BaNiGa in P6_3/mmc, no. 194
functional: N12
mean atomic volume: 24.4 A^3/atom

ordered Cd0.25Hg0.75S in P-43m, no. 215
functional: HSE12
mean atomic volume: 25.8 A^3/atom

MgHf3P4 in Pm-3m, no. 221
functional: WC
mean atomic volume: 17.8 A^3/atom

Li2MgBrCl3 in Amm2, no. 38
functional: HSE06 hybrid DFT
mean atomic volume: 20.6 A^3/atom

ordered BaSn0.5Ge0.5 in Amm2, no. 38, (001) plane strained biaxially by +0.75%
functional: HSEsol
mean atomic volume: 35.5 A^3/atom

Ga2Al2N3Sb in Cm, no. 8
functional: HSE03+SOC
mean atomic volume: 15.3 A^3/atom

δ-AuSn
functional: r2SCAN meta-GGA
mean atomic volume: 23.0 A^3/atom
lab value: volume = 22.35 Å³/atom (diffraction)

K2CdSiSe4 in I-4, no. 82
functional: rev-vdW-DF2
mean atomic volume: 30.0 A^3/atom

InGa4As4Sb in R3m, no. 160
functional: DFT-LDA
mean atomic volume: 24.4 A^3/atom

PtSi2 in Fm-3m, no. 225
functional: vdW-DF-C09
mean atomic volume: 16.4 A^3/atom

MoCo8 in I4/mmm, no. 139
functional: PET-OMat-S (machine-learned potential)
mean atomic volume: 11.2 A^3/atom

B2Al4P3As3 in P3m1, no. 156
functional: PET-OMAD-S (machine-learned potential)
mean atomic volume: 18.5 A^3/atom